Computed values

Crystal	Space group	Case	Method	Result	experimental value
YScAl2O6	R3	-	PBEsol	a-axis lattice constant 5.191 Å; unit cell dimension c 13.57 Å; D_calc 4.466 g/cm^3; mean nearest-neighbour distance 1.971 Å	-
trigonal ZrWMo4N6	P3m1, no. 156	uniaxial strain ε = +1.2% along [1-100]	PBEsol	a-axis lattice constant 2.887 Å; unit cell dimension c 17.11 Å; D_calc 10.06 g/cm^3; mean nearest-neighbour distance 2.165 Å; shortest Mo–neighbor distance in the first coordination shell 2.141 Å; longest Mo bond length in the first coordination shell 2.207 Å	-
tetragonal Hg3Fe4O6F6	I-42m, no. 121	-	PBE+U	a-axis lattice constant 9.063 Å; unit cell dimension c 9.061 Å	-
hexagonal MoVS2Se2	P-6m2, no. 187	(0001) biaxial strain, ε = -1.5%	PBE+D3(BJ)	a-axis lattice constant 3.169 Å; unit cell dimension c 12.11 Å; D_calc 5.818 g/cm^3; mean nearest-neighbour distance 2.428 Å; shortest Mo–neighbor distance in the first coordination shell 2.506 Å; longest Mo bond length in the first coordination shell 2.506 Å	-
HfSnS2Se2	P2/m	-	PBE+D3(BJ)	a-axis lattice constant 5.929 Å; b lattice parameter 3.694 Å; unit cell dimension c 6.555 Å; D_calc 6.015 g/cm^3; mean nearest-neighbour distance 2.612 Å; angle between the a and c axes of the conventional cell 93.24 °	-
MgZrCSe	P3m1	-	PBE	a-axis lattice constant 3.955 Å; unit cell dimension c 6.581 Å; D_calc 3.846 g/cm^3; mean nearest-neighbour distance 2.216 Å	-
orthorhombic Ti2N2O	Cmc21, no. 36	uniaxial strain ε = +1% along [100]	PBEsol	a-axis lattice constant 10.12 Å; b lattice parameter 5.948 Å; unit cell dimension c 5.403 Å; D_calc 2.855 g/cm^3; mean nearest-neighbour distance 1.845 Å; shortest O–neighbor distance in the first coordination shell 1.815 Å	-
monoclinic TiHfCN	Pm, no. 6	uniaxial strain ε = -0.8% along [001]	r2SCAN	a-axis lattice constant 6.311 Å; b lattice parameter 4.426 Å; unit cell dimension c 6.985 Å; D_calc 9.570 g/cm^3; mean nearest-neighbour distance 2.181 Å; shortest Hf–neighbor distance in the first coordination shell 2.179 Å	-
hollandite KCr4O8	-	-	PBE+U	a-axis lattice constant 9.941 Å; unit cell dimension c 3.001 Å	a = 9.76, c = 2.93 Å
rhombohedral Ti2AlGaO6	R3, no. 146	(0001) biaxial strain, ε = +3%	PBEsol	a-axis lattice constant 5.175 Å; unit cell dimension c 13.15 Å; D_calc 4.712 g/cm^3; mean nearest-neighbour distance 1.937 Å; shortest O–neighbor distance in the first coordination shell 1.895 Å; longest O bond length in the first coordination shell 2.252 Å	-
Ag2PdCoF7	Imma	-	PBE+U	a-axis lattice constant 8.063 Å; b lattice parameter 10.32 Å; unit cell dimension c 7.632 Å	-
tetragonal Li2BiNbSe6	P4/m, no. 83	2 GPa	PBEsol	a-axis lattice constant 6.861 Å; unit cell dimension c 5.206 Å; D_calc 5.350 g/cm^3; mean nearest-neighbour distance 2.623 Å; shortest Nb–neighbor distance in the first coordination shell 2.522 Å; longest Nb bond length in the first coordination shell 2.603 Å	-
rhombohedral InGaPAs	R3m, no. 160	(0001) biaxial strain, ε = -0.5%	PBE	a-axis lattice constant 4.120 Å; unit cell dimension c 20.33 Å; D_calc 4.841 g/cm^3; mean nearest-neighbour distance 2.456 Å; shortest Ga–neighbor distance in the first coordination shell 2.381 Å; longest Ga bond length in the first coordination shell 2.514 Å	-
monoclinic InSc3O6	Cm, no. 8	(010) biaxial strain, ε = +2.4%	PBE	a-axis lattice constant 12.29 Å; b lattice parameter 3.164 Å; unit cell dimension c 7.007 Å; D_calc 4.397 g/cm^3; mean nearest-neighbour distance 2.077 Å; shortest O–neighbor distance in the first coordination shell 2.021 Å	-
MgGeO3	R32	at 2 GPa	PBE	a-axis lattice constant 5.042 Å; unit cell dimension c 13.46 Å; D_calc 4.873 g/cm^3; mean nearest-neighbour distance 1.947 Å; shortest Mg–neighbor distance in the first coordination shell 1.988 Å; longest Mg bond length in the first coordination shell 2.190 Å	MgGeO3 (ilmenite, R-3) at ambient pressure: density = 4.97 g/cm³
CdAl2SnO6	P-3m1	-	r2SCAN+D3(BJ)	a-axis lattice constant 3.155 Å; unit cell dimension c 13.37 Å; D_calc 5.491 g/cm^3; mean nearest-neighbour distance 1.905 Å	-